PBE+D3(BJ) predicts that As2S3 (C2/m) has a shear modulus (Hill average) of 24.95 GPa, a Young's modulus (Hill average) of 59.44 GPa and a Poisson's ratio (Hill average) of 0.191. In experiments on As2S3 (amorphous), the shear modulus is 6 GPa, the Young's modulus is 15.9 GPa (298 K) and the Poisson's ratio is 0.295. GFN1-xTB (tight binding) predicts that In4AsP3 (P-43m) has a shear modulus (Hill average) of 21.79 GPa, a Young's modulus (Hill average) of 58.70 GPa, an elastic constant C11 of 83.61 GPa, an elastic constant C12 of 54.03 GPa, an elastic constant C44 of 28.27 GPa and a Poisson's ratio (Hill average) of 0.347. PET-MAD-S 1.6 (machine-learned potential) predicts that wurtzite InAs has a shear modulus (Hill average) of 26.85 GPa, a Young's modulus (Hill average) of 69.51 GPa, an energy relative to the zinc blende structure of 4.02 meV/atom, a Poisson's ratio (Hill average) of 0.294, a Vickers hardness (empirical estimate) of 4.055 GPa and a longitudinal speed of sound in a polycrystal of 4.076 km/s. Experiment gives InAs (F-43m) a shear modulus of 29.5 GPa (isotropic average of measured elastic constants), a Young's modulus of 74 GPa, a Poisson's ratio of 0.28 (polycrystal), a Knoop hardness of 381 kgf/mm² (300 K) and a longitudinal speed of sound of 4.28 km/s. SevenNet-0 (machine-learned potential) predicts that Ca2NiVO6 (calcium nickel vanadium oxide) (P4/mmm) has a shear modulus (Hill average) of 66.16 GPa, a Young's modulus (Hill average) of 169.3 GPa, an elastic constant C11 of 249.9 GPa, an elastic constant C12 of 86.97 GPa, an elastic constant C13 of 78.52 GPa and an elastic constant C33 of 179.5 GPa. r2SCAN predicts that Cd4YPO4 (P4/mmm) has a shear modulus (Hill average) of 40.08 GPa, a Young's modulus (Hill average) of 106.1 GPa, an elastic constant C11 of 173.1 GPa, an elastic constant C12 of 99.56 GPa and an elastic constant C13 of 53.38 GPa. rigid-ion Morse (force field) predicts that TiO2(B) (remark: doubtful: it relaxed to a cell whose proportions differ from the given one's by over 8%) has a shear modulus (Hill average) of 49.22 GPa and a Young's modulus (Hill average) of 129.9 GPa. Experimentally, TiO2 (phase not stated) has a shear modulus of 113.54 GPa (single crystal, 298 K) and a Young's modulus of 293 GPa. SevenNet-0 (machine-learned potential) gives TiCs4GeCl12 (R-3m) a shear modulus (Hill average) of 2.62 GPa, a Young's modulus (Hill average) of 7.18 GPa, an elastic constant C11 of 13.03 GPa, an elastic constant C12 of 7.45 GPa, an elastic constant C13 of 7.03 GPa and an elastic constant C33 of 13.30 GPa. PBE predicts that zinc-blende CdTe (F-43m) has a shear modulus (Hill average) of 13.40 GPa, a Young's modulus (Hill average) of 35.67 GPa, an energy relative to the wurtzite structure of -4.25 meV/atom, a Poisson's ratio (Hill average) of 0.331 and a longitudinal speed of sound in a polycrystal of 3.105 km/s. In the lab, it shows a shear modulus of 14 GPa (polycrystal, 298 K), a Young's modulus of 37 GPa (zincblende), a Poisson's ratio of 0.4 and a longitudinal speed of sound of 3.4 km/s (zincblende, 300 K). PET-OMat-S (machine-learned potential) gives NiIn2TiO6 (nickel indium titanium oxide) (P-6m2) a shear modulus (Hill average) of 37.97 GPa, a Young's modulus (Hill average) of 105.3 GPa, an elastic constant C11 of 199.8 GPa, an elastic constant C12 of 158.5 GPa, an elastic constant C13 of 120.5 GPa and an elastic constant C33 of 202.4 GPa. MACE-MPA-0+D3(BJ) (machine-learned potential) gives Sc2InGaO6 (scandium indium gallium oxide) (R3) a shear modulus (Hill average) of 73.53 GPa, a Young's modulus (Hill average) of 192.7 GPa, an elastic constant C11 of 291.7 GPa, an elastic constant C12 of 139.0 GPa, an elastic constant C13 of 108.6 GPa and an elastic constant C33 of 240.2 GPa. PET-OMat-S (machine-learned potential) predicts that intermetallic NiPtAl5 (R3m) has a shear modulus (Hill average) of 32.70 GPa, a Young's modulus (Hill average) of 89.09 GPa, an elastic constant C11 of 140.5 GPa, an elastic constant C12 of 80.22 GPa, an elastic constant C13 of 87.58 GPa and an elastic constant C33 of 190.5 GPa. SevenNet-l3i5 (machine-learned potential) gives rock-salt GaN (Fm-3m) a shear modulus (Hill average) of 100.7 GPa, a Young's modulus (Hill average) of 260.3 GPa, an elastic constant C11 of 272.3 GPa, an elastic constant C12 of 177.8 GPa, an elastic constant C44 of 166.1 GPa and a Poisson's ratio (Hill average) of 0.293. In the lab, GaN (P63mc) shows a shear modulus of 118 GPa, a Young's modulus of 320 GPa and a Poisson's ratio of 0.183 (298 K).